First-principles data

According to r²SCAN, V2Se3 [P21/m, No. 11] (remark: without LO-TO splitting) has a maximum zone-center phonon frequency (no LO-TO splitting) of 355 1/cm.
At the r2SCAN+SOC level, the Cd(In) defect in Ti5In2Bi [I4/mmm, No. 139] (1 in every 8 substituted) shows an electronic density of states near the Fermi level (within about 0.4 eV) of 0.917 states/eV per atom.
According to PBEsol, a neutral Cl vacancy (15-fold site) in Ba7F12Cl2 [P-6] (42-atom cell) has a total spin magnetic moment of the cell of 1 μ_B and a largest single-site spin moment (m_max) of 0.015 μ_B.
At the HSE06 level, Al3BNP3 [Cm, No. 8] shows a minimum atomic pair distance r_min of 1.605 Å.
At the SevenNet-0 (machine-learned potential) level, Ca8PtIn2 [C2/m, No. 12] shows a shear modulus (VRH average) of 8.79 GPa, a Young's modulus (Voigt–Reuss–Hill average) of 23.52 GPa, a Poisson's ratio (Voigt–Reuss–Hill average) of 0.338, a longitudinal sound speed in the polycrystalline material of 3.192 km/s, a transverse sound velocity v_t of the polycrystalline aggregate of 1.579 km/s and an elastic Debye temperature θ_D of 166.4 K.
At the PBEsol+DMFT level, the Mn(Cr) defect in Ta3Nb2CrC6 [P3m1, No. 156] (1 in every 4 substituted) shows a max. long-lived d moment (PM state) of 1.682 μ_B and a largest instantaneous d-shell moment m_inst of 2.405 μ_B.
In experiments on undoped CuGaTe2 (I-42d), the band gap is 1.2 eV. At the DSH level, the Se(Cu) defect in chalcopyrite copper gallium telluride (1 in every 16 substituted) (remark: doubtful) shows a calculated widest band gap in the vicinity of the Fermi level of 0.822 eV.
According to PBEsol, Nb3S [C2, No. 5] has an electronic density of states near the Fermi level (within about 0.4 eV) of 0.630 states/eV per atom.
According to rVV10, ZrTeSe4 [C2/m, No. 12] has a formation energy of -0.63 eV per atom.
According to vdW-DF3-opt2, the (10-11) surface of Cu6Zn [R-3, No. 148] (8.5 Å thin film) (remark: doubtful: it includes the strain energy of another functional's geometry) has a surface energy of 1.92 J/m².
At the mBEEF level, Zr4C2SbS [P-6m2, No. 187] shows an electronic density of states near the Fermi level (within about 0.4 eV) of 0.370 states/eV per atom.
According to MS0, YAg7Al5 [C2] has an electronic density of states near the Fermi level (within about 0.4 eV) of 0.284 states/eV per atom.
At the LDA level, the (10-10) surface of PdPtSb2 [P-3m1, No. 164] (3.6 Å thin film) (remark: doubtful: it includes the strain energy of another functional's geometry) shows a surface energy of 0.88 J/m².
According to r²SCAN, the (100) surface of CrPd8 [I4/mmm, No. 139] (12.3 Å thin film) (remark: not the ground state) has a vacuum work function of 4.73 eV.
At the PET-OMat-S (machine-learned potential) level, GeSiC [I41md] shows a formation energy of 0.40 eV per atom.
According to r²SCAN, Zr6AlGaSe2 [Amm2, No. 38] has a mean interatomic distance between gallium and its 10 nearest neighbouring atoms of 3.018 Å.
According to r²SCAN, the (11-20) surface of Hf3ZrC2Sn2 [P3m1, No. 156] (5.0 Å thin film) has an avg. NN distance r_NN of 2.368 Å, an extent of the slab's atomic coordinates along the surface normal of 3.312 Å and a minimum atomic pair distance r_min of 2.127 Å.
At the AM05 level, the (100) surface of V7Mo2 [C2/m, No. 12] (9.0 Å thin film) shows a calculated E_gap of 0.00 eV.
At the r²SCAN level, Ga2Al2Te5Se [P1, No. 1] shows a formation energy of -0.53 eV per atom.
According to HSE06, the (100) surface of BaSr2O3 [Immm, No. 71] (9.2 Å thin film) has a conduction band minimum below the vacuum level of 1.05 eV.
According to LDA, the (100) surface of Cd3Hg2S4Se [I-4m2, No. 119] (4.2 Å thin film) (remark: doubtful: it includes the strain energy of another functional's geometry) has a surface energy of 0.37 J/m².
According to PBEsol, SnGe3S2Te2 [Cm] has a cell volume per atom of 23.7 Å^3/atom.
According to r2SCAN+D3(BJ)-ATM, the Au(Pd) defect in palladium tetrafluoride (PdF4) [I41md, No. 109] (1 in every 8 substituted) has an energy of substitution of 2.10 eV.
According to PBEsol, Te substituting for Bi (site 1 of 2) in SiBi4Se7 [P-3m1] (1 in 12) has a calculated widest band gap in the vicinity of the Fermi level of 0.287 eV and a calculated energy separation between the highest filled and lowest empty states of 0.000 eV.